{"compound": "Ag6GeSO8", "space_group": "I4_1/amd, #141", "system": "-0.5% biaxial strain in the (001) plane", "experiment": "unstrained Ag6GeSO8 (I41/amd): volume = 14.42 Å³/atom (diffraction)", "method": "MS-PBEl", "average volume per atom [Å^3/atom]": 14}
{"compound": "SrBi2PbO6", "space_group": "R3, #146", "system": "on the lattice of SrBi2TiO6", "method": "GGA-PBEsol", "optical transition energy (median) [eV]": 5.627}
{"compound": "TaNbRu3", "space_group": "Cmcm, #63", "method": "r²SCAN", "enthalpy of formation [eV per atom]": -0.2}
{"compound": "Co4Rh", "space_group": "I4/m, #87", "system": "at 4 GPa", "method": "PBEsol+SOC", "magnetic moment [μ_B/atom]": 1.5}
{"compound": "RbGaHf2O6", "space_group": "P4/mmm, #123", "system": "+1.5% biaxial strain in the (110) plane", "method": "r²SCAN", "average volume per atom [Å^3/atom]": 15}
{"compound": "In2S3", "space_group": "R-3c, #167", "experiment": "In2S3 (β, I41/amd): band gap = 2.0 eV", "method": "r2SCANh", "calculated E_gap [eV]": 1.6}
{"compound": "beta-MgMoO4", "system": "+4.5% uniaxial strain along [100]", "experiment": "unstrained MgMoO4 (C2/m): volume = 13.23 Å³/atom (293 K, diffraction)", "method": "HSE", "average volume per atom [Å^3/atom]": 14}
{"compound": "LaIrZn", "space_group": "P-62m, #189", "method": "HLE17", "electronic density of states near the Fermi level (within about 0.2 eV) [states/eV per atom]": 0.567}
{"compound": "C18H12N4", "space_group": "P-1, #2", "method": "HSE06+D3(BJ)", "calculated E_gap [eV]": 2.2}
{"compound": "Y12InSn3", "space_group": "P4/mmm, #123", "method": "r²SCAN", "density [g/cm^3]": 5.628, "average nearest-neighbour interatomic distance [Å]": 3.415, "lattice parameter a [Å]": 4.844, "unit-cell edge length c [Å]": 19.34, "mean bond length between the In site and its 12 nearest neighbours [Å]": 3.435}
{"compound": "CaAlBSnO6", "space_group": "R3", "method": "HSE", "effective mass of electrons [m_e]": 0.51}
{"compound": "fcc Ar", "space_group": "Fm-3m", "system": "at 1.5 GPa", "experiment": "Ar (solid, Fm-3m) at ambient pressure: band gap = 13.85 eV (exciton series limit, solidified gas, electron energy loss)", "method": "HSE06+D3", "calculated min. direct gap [eV]": 10.52, "direction-averaged hole mass mh (harmonic mean) [m_e]": 2.110}
{"compound": "CCl3F3Pb", "space_group": "C2/m, #12", "method": "DFT-LDA", "remark": "doubtful", "direction-averaged hole mass mh (harmonic mean) [m_e]": 3.784}
{"compound": "Zr5Ga6", "space_group": "Cmmm, #65", "method": "PET-MAD-S 1.6 (machine-learned potential)", "isotropic shear modulus μ (Hill approximation) [GPa]": 71.58, "Hill Young's modulus EH [GPa]": 177.9, "νH": 0.242, "polycrystalline longitudinal sound velocity [km s⁻¹]": 5.489, "polycrystalline shear wave velocity [km s⁻¹]": 3.200, "elastic Debye temperature θD [K]": 396.9}
{"compound": "SrPbZn2O2S2", "space_group": "P3m1, #156", "method": "HSE", "calculated E_gap [eV]": 3.3}
{"compound": "C10H8N2S", "space_group": "P-1, #2", "system": "at 4.5 GPa", "method": "r2SCAN+D3(BJ)-ATM", "calculated E_gap [eV]": 2.9}
{"compound": "Sr3MnN3", "space_group": "P63/m", "system": "-1% biaxial strain in the (0001) plane", "method": "PET-OMat-S (machine-learned potential)", "average volume per atom [Å^3/atom]": 19}
{"compound": "Li7TaO6", "space_group": "R3, #146", "system": "+4.5% shear strain between [11-20] and [1-100]", "method": "vdW-DF-C09", "remark": "doubtful", "effective mass of electrons [m_e]": 2.25}
{"compound": "TaAlCo3Cu", "space_group": "R3m, #160", "method": "EAM (force field)", "average volume per atom [Å^3/atom]": 13}
{"compound": "GdAlH6", "space_group": "R-3m", "method": "GGA-PBEsol", "highest spin moment of any atom [μB]": 6.765}
{"compound": "Cu6AlGe", "space_group": "P4/mmm", "method": "HSE", "electronic density of states near the Fermi level (within about 0.2 eV) [states/eV per atom]": 0.191}
{"compound": "Pr2ZnSi", "space_group": "P4/mmm, #123", "method": "HSE", "remark": "doubtful", "electronic density of states near the Fermi level (within about 0.2 eV) [states/eV per atom]": 0.483}
{"compound": "Li2AgSb", "space_group": "Amm2", "method": "HSE", "electronic density of states near the Fermi level (within about 0.2 eV) [states/eV per atom]": 0.202, "Fermi-surface average of vF [10⁵ m/s]": 3.943}
{"compound": "In13C2", "space_group": "R-3m", "method": "PET-OMat-S (machine-learned potential)", "isotropic shear modulus μ (Hill approximation) [GPa]": 17.76, "Hill Young's modulus EH [GPa]": 45.80, "elastic tensor component C11 [GPa]": 55.24, "elastic tensor component C12 [GPa]": 20.88, "elastic tensor component C13 [GPa]": 25.25, "elastic tensor component C33 [GPa]": 78.70}
{"compound": "CaMg5ZnCu", "space_group": "C2/c, #15", "method": "HSE", "remark": "doubtful: it includes the strain energy of another functional's geometry", "E − E(Imm2 ordering) [meV atom⁻¹]": 1.702}
{"compound": "SrCaIr3Rh", "space_group": "R-3m", "method": "HSE", "electronic density of states near the Fermi level (within about 0.4 eV) [states/eV per atom]": 0.540}
{"compound": "GeSi5", "space_group": "C222", "system": "+3% biaxial strain in the (001) plane", "method": "GGA-PBEsol", "energy difference ΔE with respect to the unstrained lattice [meV atom⁻¹]": 17.52, "mean in-plane stress σ∥ (positive = tensile) [GPa]": 4.405}
{"compound": "chalcopyrite CuTlTe2", "method": "GGA-PBEsol", "electronic density of states near the Fermi level (within about 0.2 eV) [states/eV per atom]": 0.125}
{"compound": "Ba2Cu2MnO2Se2", "space_group": "I4/mmm, #139", "method": "r²SCAN", "average volume per atom [Å^3/atom]": 19}
{"compound": "In2GaAl2As5", "space_group": "I-4m2, #119", "system": "on the lattice of In2GaAl2Sb5", "method": "r²SCAN", "elastic tensor component C44 [GPa]": 27.81, "νH": -0.003, "polycrystalline longitudinal sound velocity [km s⁻¹]": 3.678, "polycrystalline shear wave velocity [km s⁻¹]": 2.605, "elastic Debye temperature θD [K]": 266.0}
{"compound": "PtNi5Al6", "space_group": "Cmmm, #65", "method": "r²SCAN", "electronic density of states near the Fermi level (within about 0.4 eV) [states/eV per atom]": 0.414}
{"compound": "Pb2IrO4", "space_group": "I4/mmm, #139", "method": "HSE", "electronic density of states near the Fermi level (within about 0.2 eV) [states/eV per atom]": 0.237}